crystal	space group	system	method	remark	bulk modulus [GPa]	measured
monoclinic Co1 Cu1 Zr2	#6	-	SevenNet-l3i5 (machine-learned potential)	-	115	-
cubic N1 Sn1	#225	-	DFT (r2SCAN)	-	148	-
tetragonal Ge3 Si2 Sn1	#119	-	SevenNet-l3i5 (machine-learned potential)	-	67	-
orthorhombic Ge1 O4 Te1	#65	-	DFT (PBEsol)	-	186	-
cubic potassium	#229	-	DFT (PBE)	-	4	bulk modulus 3.2 GPa (300 K)
orthorhombic Cr1 Hf1 N2	#44	-	PET-OMat-S (machine-learned potential)	-	233	-
trigonal As2 In3 Sb1	#156	-	DFT (PBEsol)	-	50	-
delta-tantalum nitride	#225	-	DFT (PBE)	-	332	TaN (phase not stated): bulk modulus 288 GPa
monoclinic Mn2 Mo1 O7 Sn1	#8	-	MACE-MPA-0 (machine-learned potential)	doubtful: it relaxed to a cell whose proportions differ from the given one's by over 8%	85	-
B2 MgAg	Pm-3m	-	DFT (r2SCAN)	-	71	bulk modulus 66.2 GPa (beta', single crystal, 250 K, from single-crystal elastic constants)
monoclinic Ca2 In2 O5	#15	-	DFT (PBEsol)	-	114	-
cubic cadmium sulfide	#216	at the lattice parameters of CdSe	PBE+D3(BJ)	-	31	unstrained CdS (P63mc): bulk modulus 59 GPa
trigonal Ga1 In3 Se3 Te1	#156	-	PBE+D3(BJ)	-	26	-
α-magnesium bismuthide	-	-	LAK	-	34	bulk modulus 37 GPa (trigonal CaAl2Si2-type, 300 K, equation of state fit to powder XRD)
trigonal Ba1 Hf3 O9 Sr2	#164	-	SevenNet-0 (machine-learned potential)	-	165	-
SnGeBi4Se8	C2/m	-	DFT-LDA	-	48	-
Al5GaP6	P31m	-	GFN1-xTB (tight binding)	-	67	-
NiO	R-3m	-	WC	-	217	bulk modulus 173.7 GPa (298 K, Voigt-Reuss-Hill average of measured pseudocubic elastic constants)
rhombohedral C1 Cr1 Si1 Zr1	#160	-	PET-OMat-S (machine-learned potential)	-	146	-
cubic titanium carbide	-	-	GFN1-xTB (tight binding)	-	273	bulk modulus 240.1 GPa
cubic SrTiO3	Pm-3m	-	DFT-LDA	-	201	bulk modulus 174 GPa
trigonal C3 Ta1 V1 W1	#156	-	SevenNet-l3i5 (machine-learned potential)	-	300	-
monoclinic Ge1 In2 O7 Si1	#8	-	MACE-MPA-0 (machine-learned potential)	-	129	-
hexagonal Ag3 Cu3 Ga2	#187	-	MACE-MPA-0 (machine-learned potential)	-	98	-